Task: estimate the r2SCAN meta-GGA result for tetragonal MoRu<sub>2</sub>Ni<sub>2</sub> (space group No. 107) (+3% shear strain between [001] and [110]).
Answer: density of states within about 0.2 eV of the Fermi level 1.146 states/eV per atom, energy relative to the unstrained cell 6.222 meV/atom and shear stress 5.205 GPa

Task: estimate the rVV10 result for tetragonal Al<sub>4</sub>BiSb<sub>3</sub> (space group No. 107).
Answer: density of states within about 0.2 eV of the Fermi level 0.201 states/eV per atom

Task: estimate the TM result for tetragonal CdPbSb<sub>2</sub> (space group No. 122).
Answer: density of states within about 0.2 eV of the Fermi level 0.104 states/eV per atom

Task: estimate the DFT (PBEsol) result for tetragonal BePbSb<sub>2</sub> (space group No. 122) (+1% biaxial strain in the (100) plane).
Answer: density of states within about 0.2 eV of the Fermi level 0.150 states/eV per atom, energy relative to the unstrained cell 1.112 meV/atom and mean in-plane stress, positive in tension 0.639 GPa

Task: estimate the rSCAN result for Ti2Si (space group P4/nmm).
Answer: density of states within about 0.2 eV of the Fermi level 0.860 states/eV per atom

Task: estimate the PBEsol+SOC result for tetragonal AgNi<sub>2</sub>VS<sub>4</sub> (space group No. 111) (-1.2% uniaxial strain along [110]).
Answer: density of states within about 0.2 eV of the Fermi level 0.805 states/eV per atom, largest spin moment on one atom 0.510 μB and largest orbital moment on one atom, in size 0.060 μB

Q: What does MS0 give for cubic Sc<sub>3</sub>MgO (space group No. 221) (on the lattice of Sc3ZnO)?
A: The density of states within about 0.2 eV of the Fermi level is 0.466 states/eV per atom.

Task: estimate the r2SCAN meta-GGA result for tetragonal PdAuAgIn (space group No. 119) (-3.6% biaxial strain in the (100) plane).
Answer: density of states within about 0.2 eV of the Fermi level 0.329 states/eV per atom, mean Fermi velocity 10.88 10⁵ m/s, energy relative to the unstrained cell 17.82 meV/atom and mean in-plane stress, positive in tension -5.380 GPa

Task: estimate the HISS result for tetragonal MoRh (space group No. 123).
Answer: density of states within about 0.2 eV of the Fermi level 0.369 states/eV per atom and mean Fermi velocity 9.626 10⁵ m/s

Q: What does r2SCAN+D3(BJ) give for monoclinic Cr<sub>2</sub>CP<sub>2</sub> (space group No. 12) (on the lattice of V2CP2)?
A: The density of states within about 0.2 eV of the Fermi level is 0.845 states/eV per atom.

Q: What does N12 give for tetragonal La<sub>2</sub>Co<sub>2</sub>GeSi (space group No. 99)?
A: The density of states within about 0.2 eV of the Fermi level is 0.574 states/eV per atom, the spin polarisation near the Fermi level is 30.23 % and the largest spin moment on one atom is 0.392 μB.

Task: estimate the DFT-LDA result for tetragonal BaMn<sub>2</sub>Sb<sub>2</sub> (space group No. 139) (+2% uniaxial strain along [100]) (remark: not the ground state).
Answer: density of states within about 0.2 eV of the Fermi level 1.054 states/eV per atom, spin polarisation near the Fermi level -33.38 % and largest spin moment on one atom 3.161 μB
Experimentally, unstrained BaMn2Sb2 (tetragonal ThCr2Si2-type, I4/mmm) has an ordered moment of 3.83 μB (single crystal, for Mn, 6 K, single-crystal neutron diffraction).

Task: estimate the TM result for tetragonal La<sub>2</sub>ScSnN (space group No. 123) (on the lattice of La2YSnN).
Answer: density of states within about 0.2 eV of the Fermi level 0.939 states/eV per atom

Task: estimate the MS1 result for Y5Mg (space group P-6m2).
Answer: density of states within about 0.2 eV of the Fermi level 1.745 states/eV per atom

Task: estimate the vdW-DF3-opt2 result for monoclinic Ti<sub>2</sub>W (space group No. 12).
Answer: density of states within about 0.2 eV of the Fermi level 1.540 states/eV per atom

Task: estimate the HSEsol result for BaAg2InSn (space group Imm2).
Answer: density of states within about 0.2 eV of the Fermi level 0.360 states/eV per atom

Task: estimate the AM05 result for InAl3N2As2 (space group P3m1) (-0.5% biaxial strain in the (11-20) plane).
Answer: density of states within about 0.2 eV of the Fermi level 0.079 states/eV per atom

Q: What does BEEF-vdW give for orthorhombic BaSnZnSb<sub>2</sub> (space group No. 36) (at 1 GPa)?
A: The density of states within about 0.2 eV of the Fermi level is 0.133 states/eV per atom.

Task: estimate the r2SCAN meta-GGA result for rhombohedral La<sub>2</sub>Rh (space group No. 166).
Answer: density of states within about 0.2 eV of the Fermi level 1.048 states/eV per atom and mean Fermi velocity 3.514 10⁵ m/s

Q: What does AM05 give for RhPdO2 (space group R-3m)?
A: The density of states within about 0.2 eV of the Fermi level is 0.169 states/eV per atom and the mean Fermi velocity is 5.186 10⁵ m/s.

Task: estimate the DFT (PBEsol) result for orthorhombic WRh (space group No. 51) (+2.4% biaxial strain in the (010) plane, other dimensions held).
Answer: density of states within about 0.2 eV of the Fermi level 0.759 states/eV per atom, mean Fermi velocity 5.069 10⁵ m/s, energy relative to the unstrained cell 38.12 meV/atom and mean in-plane stress, positive in tension 16.63 GPa

Q: What does DFT-LDA give for cubic Fe<sub>2</sub>SnGe (space group No. 225) (on the lattice of Fe2AlGe)?
A: The density of states within about 0.2 eV of the Fermi level is 0.574 states/eV per atom, the mean Fermi velocity is 2.029 10⁵ m/s and the largest spin moment on one atom is 0.000 μB.

Task: estimate the DFT (PBEsol) result for tetragonal Ga<sub>3</sub>PAs<sub>2</sub> (space group No. 139) (on the lattice of In3PAs2).
Answer: density of states within about 0.2 eV of the Fermi level 0.641 states/eV per atom

Q: What does HSE06 hybrid DFT give for YCo3B2 (space group P6/mmm) (on the lattice of ScCo3B2)?
A: The density of states within about 0.2 eV of the Fermi level is 0.178 states/eV per atom, the spin polarisation near the Fermi level is 11.64 % and the largest spin moment on one atom is 0.467 μB.